First-principles data

At the PBEsol level, monoclinic Pb$_7$Bi$_4$Se$_{13}$ (lead bismuth selenide) (space group C2/m) shows a shortest distance from Se to its first shell of neighbours of 2.774 Å and a longest distance from Se to its first shell of neighbours of 3.605 Å. At the PBE+D3(BJ) level, monoclinic ordered W$_{0.5}$Mo$_{0.5}$S$_{1.75}$Se$_{0.25}$ (space group Cm) shows a calculated smallest direct gap of 1.420 eV. At the PBE+D4 level, trigonal MgZn$_2$O$_3$ (magnesium zinc oxide) (space group P$\bar{3}$m1) (under 12 GPa) shows a volume of 9.2 Å³ per atom. According to PBEsol, a sheet of W2MoS6 (+4.8% uniaxial strain along a shortest lattice vector) has a calculated smallest direct gap of 1.598 eV. At the PBEsol level, tetragonal WSiGe$_2$ (space group P$\bar{4}$m2) shows a volume of 21.9 Å³ per atom. When TiSi (Pnma) is measured, a = 6.55, b = 3.64, c = 4.99 Å (published cell of synthetic TiSi, on the paper's own axes). When unstrained TiSi (Pnma) is measured, the density is 4.21 g/cm³ (X-ray). According to PBE, FeB-type TiSi (space group Pnma) (biaxially strained by -1.2% in the (100) plane) has a lattice constant a of 6.609 Å, a lattice constant b of 3.607 Å, a lattice constant c of 4.951 Å, a density of 4.275 g/cm³, a mean distance to the nearest neighbour of 2.468 Å and a shortest distance from Si to its first shell of neighbours of 2.392 Å. According to PBEsol, tetragonal Sr$_2$HfMnO$_6$ (strontium hafnium manganese oxide) (space group P4/mmm) (same cell size and shape as Sr$_2$TiMnO$_6$) has a mean distance to the nearest neighbour of 2.030 Å and a mean distance from the Hf site to its 6 nearest neighbours of 1.957 Å. At the SevenNet-0 (machine-learned potential) level, cubic ordered Ta$_{0.5}$Nb$_{0.5}$Mo$_2$ (space group F$\bar{4}$3m) (remark: without LO-TO splitting) shows a highest zone-center phonon frequency of 269 cm⁻¹. At the PBE level, monoclinic ordered PdNiGe$_{0.5}$Si$_{1.5}$ (space group Pm) (biaxially strained by -1.2% in the (010) plane) (remark: doubtful) shows an energy relative to the unstrained cell of 1.039 meV/atom. According to WC, CoAs (space group Pnma) has a density of states within about 0.2 eV of the Fermi level of 0.619 states/eV per atom. Experimentally, CsPbBr3 (Pnma) has a volume of 39.66 Å³/atom (293 K, diffraction). According to PET-OMAD-S (machine-learned potential), tetragonal CsPbBr$_3$ (cesium lead bromide) (space group I4/mcm) has a volume of 39.1 Å³ per atom. At the r2SCAN level, rhombohedral Co$_4$NiSi$_{10}$ (cobalt nickel silicide) (space group R$\bar{3}$m) ([1$\bar{1}$00], [0001] shear strain component = +1.5%) shows a mean distance to the nearest neighbour of 2.285 Å, a shortest distance from Ni to its first shell of neighbours of 2.313 Å and a longest distance from Ni to its first shell of neighbours of 2.359 Å. At the r2SCAN level, orthorhombic TiTaSi$_4$ (titanium tantalum silicide) (space group F222) (biaxially strained by -2% in the (010) plane) (remark: doubtful) shows an energy relative to the unstrained cell of 19.48 meV/atom. According to SevenNet-0 (machine-learned potential), tetragonal Sr$_2$LaNbO$_6$ (strontium lanthanum niobium oxide) (space group P4/mmm) has a formation energy of -2.73 eV per atom. At the PBE level, Pb4SeSTe2 (space group P4/mmm) (remark: doubtful: the gap is so narrow that the bands may be crossed or inverted) shows a calculated band gap of 0.05 eV. At the LDA level, hexagonal TiSiC$_2$ (space group P6$_3$mc) (biaxially strained by +3% in the (0001) plane) shows a calculated smallest direct gap of 1.242 eV.